{"formula": "Be2Li11N5", "sg": "R3m", "xc": "r²SCAN", "atomic volume [Å3/atom]": 9}
{"formula": "Cd2S4Sn", "sg": "Imma", "xc": "r2SCAN+rVV10", "atomic volume [Å3/atom]": 23}
{"formula": "BBe5Pd2", "sg": "R3m", "xc": "r²SCAN", "atomic volume [Å3/atom]": 10}
{"formula": "tetragonal yttrium dicarbide", "sg": "I4/mmm", "xc": "GGA-PBE", "atomic volume [Å3/atom]": 14, "experimental value": "volume = 13.95 Å³/atom (diffraction)"}
{"formula": "As4CoFe", "sg": "C2/m", "case": "NM calculation", "xc": "r²SCAN", "atomic volume [Å3/atom]": 15}
{"formula": "H4InLi", "sg": "I41/a", "xc": "r²SCAN", "atomic volume [Å3/atom]": 11}
{"formula": "NiPd2", "sg": "I4/mcm", "xc": "GGA-PBE", "atomic volume [Å3/atom]": 14}
{"formula": "B4RuTa5", "sg": "Pmmn", "xc": "GGA-PBE", "atomic volume [Å3/atom]": 12}
{"formula": "calcium superoxide (Ca(O2)2)", "sg": "C2/m", "xc": "r2SCAN+rVV10", "atomic volume [Å3/atom]": 13}
{"formula": "AuRb5Sn4", "sg": "P-1", "xc": "r²SCAN", "atomic volume [Å3/atom]": 44}
{"formula": "AuHgK", "sg": "Imma", "xc": "r²SCAN", "atomic volume [Å3/atom]": 26}
{"formula": "Ra2AcSbO6", "sg": "P21", "xc": "HSE", "atomic volume [Å3/atom]": 18}
{"formula": "KInCr2O8", "sg": "R-3", "xc": "r²SCAN", "atomic volume [Å3/atom]": 14}
{"formula": "As4Cs2WZn2", "sg": "P42/mcm", "xc": "r2SCAN+rVV10", "atomic volume [Å3/atom]": 28}
{"formula": "Cd2SeTe", "sg": "I-42d", "xc": "r²SCAN", "atomic volume [Å3/atom]": 32}
{"formula": "As2NaRh2", "sg": "Pnma", "xc": "r2SCAN+rVV10", "atomic volume [Å3/atom]": 20}